Computed values

Calculations on Pb2PtI6 [P2_1/c] with r²SCAN yield a formation enthalpy of -0.53 eV/atom.

Calculations on BaSi2S5 [C2] with r²SCAN+rVV10 yield a formation enthalpy of -1.27 eV/atom.

With PBE, we obtain for Gd4TiO4Se4 [C2/m] a ρ_calc of 6.75 g/cm³, an energy above the lowest-energy combination of other phases of -14 meV per atom and a cohesive energy of the solid of 5.93 eV/atom.

With r²SCAN+rVV10, we obtain for PtTh2OCl [P-3m1] a formation enthalpy of -2.29 eV/atom.

With r²SCAN, we obtain for Cs2CoF5 [I4mm] a cell volume per atom of 22.3 A^3/atom.

With r²SCAN+U, we obtain for Cs2AgNiF6 [Cmcm] a formation enthalpy of -2.34 eV/atom.

With HSE06, we obtain for ordered Na0.5Li0.5CaF3 [Cmc2_1] a calculated E_gap of 8.71 eV.

With r²SCAN, we obtain for V8O [P4_2/mnm] a formation enthalpy of -0.55 eV/atom.

Calculations on Cs3FeO3 [C2/m] with r²SCAN+rVV10 yield a maximum atomic magnetic moment μ_max of 3.52 μB, a saturation magnetization of 0.00 T and a ferromagnetic stabilization energy relative to the lowest competing magnetic order of -79 meV per magnetic atom.

Calculations on NbMn2Co4Al [P4/mmm] with r²SCAN yield a net spin moment of 1.26 μB/atom.

With r²SCAN, we obtain for NH4FeS2 [C2/c] a maximum atomic magnetic moment μ_max of 3.27 μB, a saturation magnetization of 0.00 T and a ferromagnetic stabilization energy relative to the lowest competing magnetic order of -567 meV per magnetic atom.

Calculations on ScCrO3 [R-3] with r²SCAN+U yield a maximum atomic magnetic moment μ_max of 2.44 μB, a saturation magnetization of 0.00 T and a ferromagnetic stabilization energy relative to the lowest competing magnetic order of -12 meV per magnetic atom. As measured, ScCrO3 (Pnma) has an ordered moment of 2.7 μB (for Cr, 1.5 K, neutron powder diffraction).

With HSE06, we obtain for Lu4N2Se3 [C2/m] a calculated E_gap of 2.30 eV.

With r²SCAN, we obtain for AgXeF4 [Pmna] a calculated E_gap of 0.87 eV.

Calculations on Zr6Co2Cu [I4/mcm] (no spin) with r²SCAN yield a ρ_calc of 7.30 g/cm³, a cohesive energy of the solid of 5.41 eV/atom and a total density of states (TDOS) at E_F of 0.872 per eV per atom.

Calculations on Cs2AuAlF6 [I4/mmm] with HSE06 yield a calculated direct band gap of 4.82 eV.

With r²SCAN+rVV10, we obtain for M-YNbO4 a cell volume per atom of 12.2 A^3/atom. Measurements on YNbO4 (C2/c) find a volume of 12.22 Å³/atom (diffraction).

With HSE06, we obtain for CsKSe [P-62m] a calculated direct band gap of 2.67 eV.

Calculations on YTa3Os2B4 [Pmmm] with PBE yield a cell volume per atom of 12.9 A^3/atom.

With r²SCAN, we obtain for NaGa4 [I4/mmm] a cell volume per atom of 19.6 A^3/atom. As measured, NaGa4 (I4/mmm) has a volume of 19.96 Å³/atom (diffraction).

Calculations on KMnCl3 [P4/mbm] with r²SCAN+U fit to orders, Monte Carlo yield a Néel temperature from energy mapping of 85 K. In the lab, KMnCl3 (α, Pnma) shows a Néel temperature of 102 K.

With r²SCAN, we obtain for MnOs [Pmma] a cell volume per atom of 13.4 A^3/atom.

With HSE06, we obtain for TlAlO2 [R32] a calculated direct band gap of 3.77 eV.

With r²SCAN, we obtain for LaTiO3 [R-3c] a total density of states (TDOS) at E_F of 0.28 per eV per atom.

With HSE06, we obtain for Bi2FeCrO6 [R3] a calculated E_gap of 2.59 eV. Experiment gives Bi2FeCrO6 (phase not stated) a band gap of 1.5 eV (solar cell absorber, gap depends on Fe/Cr ordering).

With r²SCAN, we obtain for CrTh2VS6 [P2_1/c] a maximum atomic magnetic moment μ_max of 3.24 μB, a saturation magnetization of 0.00 T and a ferromagnetic stabilization energy relative to the lowest competing magnetic order of -34 meV per magnetic atom.

With PBE, we obtain for Ho4Ni2InGe4 [C2/m] (remark: 4f moments left out) a net spin moment of 0.00 μB/atom.

Calculations on CaBiO2Cl [Cmcm] with HSE06+D3 yield a net spin moment of 0.00 μB/atom.

With r²SCAN+rVV10, we obtain for (H3O)2NaAl3F12 [Pmna] a formation enthalpy of -2.75 eV/atom.

Calculations on ordered Sc0.5Al0.5N [P3m1] with r²SCAN+rVV10 yield a calculated E_gap of 3.30 eV.

Calculations on Cs5CuNi2O8 [Immm] with r²SCAN+U yield a net spin moment of 0.00 μB/atom.

With HSE06, we obtain for NiTc2O8 [P-3] a calculated direct band gap of 4.21 eV.